According to LDA, Pb₇Bi₄Se₁₃ [C2/m] has a formation enthalpy of -0.44 eV/atom.
At the PBE+D3 level, cubic caesium lead chloride shows a length of lattice vector a of 5.668 Å. Experiment gives CsPbCl3 (Pm-3m) a = 5.605 Å (diffraction).
According to r²SCANh, α-dysprosium sesquisulfide has a length of lattice vector a of 7.296 Å, a lattice parameter b of 3.873 Å and a unit cell dimension c of 15.144 Å. Measurements on it find a = 10.609, b = 3.864, c = 10.429 Å (diffraction, on the paper's own axes).
According to HSE06+D3, Bi6Cu3S10I [Pnma] has an atomic volume of 22.6 Å^3/atom. In experiments on Bi6Cu3S10I (Pnma), the volume is 23.98 Å³/atom (296 K, diffraction).
At the BEEF-vdW, with its ensemble's spread level, zinc-blende InSb [F-43m] shows a formation enthalpy of -0.12 eV/atom. As measured, it has a formation enthalpy of -29.3 kJ/mol (zincblende, 298 K).
At the r2SCAN level, pyrope (Mg₃Al₂Si₃O₁₂) shows a highest Γ phonon frequency (with NAC) of 1068 cm-1.
At the PBE+D3 level, Ba₂CuTeO₆ [C2/m] (remark: without LO-TO splitting) shows an ω_max(Γ) of 643 cm-1.
At the B3LYP level, pyrite-type rhodium diselenide shows a theoretical E_gap of 0.00 eV. In the lab, RhSe2 (phase not stated) shows an optical gap of 0.6 eV (300 K, direct).
According to LC-ωPBE, α-tricadmium diphosphide [P4₂/nmc] (on the r2SCAN structure) has a theoretical direct band gap of 5.01 eV. Experiment gives it a band gap of 0.55 eV (tetragonal).
At the BLYP level, CrOCl [Pmmn] (remark: it relaxed far from the starting structure) shows a theoretical E_gap of 1.04 eV. Measurements on it find a band gap of 2.8 eV (bulk).
According to vdW-DF-cx, Pb₂NbO₂(SeO₃)₂Cl [P2₁] has an atomic volume of 16.3 Å^3/atom. Experimentally, it has a volume of 16.40 Å³/atom (293 K, diffraction).
At the r²SCAN+D3 level, L21 Pd₂ZrAl shows an atomic volume of 16.3 Å^3/atom.
At the HSEsol level, Bi3(TeO6)(BO3) [P63] shows a theoretical direct band gap of 4.09 eV.
At the HSE06, corrected for spin-orbit coupling level, ScAu [Pm3̄m] shows a formation enthalpy of -0.86 eV/atom. In the lab, ScAu (Pm-3m) shows a formation enthalpy of -152 kJ/mol, or -0.789 eV/atom.
At the MS2 level, Rb2ZrF6 [P-3m1] shows a length of lattice vector a of 6.139 Å and a unit cell dimension c of 4.789 Å. Measurements on Rb2ZrF6 (P-3m1) find a = 6.16, c = 4.82 Å (diffraction).
According to r²SCAN+rVV10, Cs₂HgSn₃S₈ [P2₁2₁2₁] has a length of lattice vector a of 7.676 Å, a lattice parameter b of 12.216 Å and a unit cell dimension c of 17.966 Å. Experimentally, it has a = 7.667, b = 12.341, c = 17.901 Å (293 K, diffraction, on the paper's own axes).
According to revTPSS, terbium orthovanadate [I4₁/amd] has a length of lattice vector a of 7.186 Å and a unit cell dimension c of 6.294 Å. In the lab, it shows a = 7.15, c = 6.31 Å (diffraction).
At the RPBE level, samarium monoaluminate perovskite shows an aggregate shear modulus of 104 GPa, a Young's modulus (isotropic average) of 258 GPa, an isotropic Poisson ratio ν of 0.244, an elastic stiffness constant C11 of 253 GPa, an elastic stiffness constant C12 of 104 GPa and an elastic stiffness constant C13 of 95.8 GPa. As measured, SmAlO3 (Pnma) has a shear modulus of 123 GPa (perovskite, isotropic aggregate value).
According to revPBE, PrNi5 [P6/mmm] has a length of lattice vector a of 5.027 Å and a unit cell dimension c of 3.999 Å. In the lab, PrNi5 (P6/mmm) shows a = 4.958, c = 3.98 Å (diffraction).
According to RPBE, triclinic CuWO4 [P-1] (remark: it relaxed far from the starting structure) has a theoretical direct band gap of 0.81 eV.
At the B3LYP level, osmium sesquisilicide [Pbcn] shows an atomic volume of 14.4 Å^3/atom. Experiment gives Os2Si3 (Pbcn) a volume of 13.74 Å³/atom (diffraction).
According to PBE, sillenite Bi₁₂GeO₂₀ has a length of lattice vector a of 10.333 Å. In the lab, it shows a = 10.14 Å (single crystal).
At the optB86b-vdW level, langbeinite-type dithallium dicadmium sulfate shows a bulk modulus B of 36 GPa.
At the r²SCAN0 level, Ba2YTaO6 [Fm-3m] shows a high-frequency dielectric constant of 3.87.